DFT results

At the RPA@r2SCAN level, In1 Pt1 Ti2 (space group P4/mmm, #123) (remark: doubtful: it includes the strain energy of another functional's geometry) shows a formation energy of -0.53 eV per atom.

According to GGA-PBEsol, K1 Se4 Te1 Tl1 (space group Cm, #8) (biaxial ε<sub>∥</sub> = +0.8%, (001) plane) has a volume of 28.9 Å³ per atom.

At the MS-PBEl level, Ir1 Ti5 (space group Cmmm, #65) (remark: doubtful: it includes the strain energy of another functional's geometry) shows a formation energy of -0.35 eV per atom.

At the GGA-PBEsol level, MgIn2SeS2Te (space group P1) shows a mean electron effective mass of 0.17 electron masses.

At the r²SCAN level, C15 Laves phase TaV<sub>2</sub> shows a volume of 14.9 Å³ per atom. As measured, TaV2 (Fd-3m) has a volume of 15.29 Å³/atom (diffraction).

According to HSE, ordered SrSiAs<sub>1.5</sub>P<sub>0.5</sub> (space group C2, #5) has a formation energy of -0.72 eV per atom.

At the GGA-PBEsol level, Al1 Fr1 S2 (space group C2/c, #15) shows a transverse speed of sound in a polycrystal of 1.404 km/s and an elastic Debye temperature of 148.2 K.

At the DD-r2SCANH level, CaHfO3 (space group Cmcm) shows a calculated smallest direct gap of 6.007 eV.

According to r²SCAN, Cd3SnSe4 (space group I-42m) (-2% uniaxial strain along [100]) has a lowest optical phonon at the zone centre (negative if imaginary) of 29.57 cm⁻¹.

According to GGA-PBEsol, scheelite-type barium tungstate (space group I4<sub>1</sub>/a, #88) has a volume of 16.4 Å³ per atom.

According to OFR2, Cu1 Ir7 (space group Fm-3m, #225) (lattice fixed to that of Pt<sub>7</sub>Cu) (remark: doubtful) has a density of states within about 0.2 eV of the Fermi level of 1.474 states/eV per atom.

At the PBEsol+D3(BJ) level, silver fluoride (space group P6<sub>3</sub>/mmc, #194) (remark: doubtful: it relaxed to a cell whose proportions differ from the given one's by over 8%) shows a density of states within about 0.2 eV of the Fermi level of 0.290 states/eV per atom and a mean Fermi velocity of 1.447 10⁵ m/s.